| compound | symmetry | method | V/N [Å³ per atom] | expt. |
|---|---|---|---|---|
| red copper oxide | I4/mmm | DFT-HSE06 | 14.1 | Cu2O (Pn-3m): volume = 12.96 Å³/atom (diffraction) |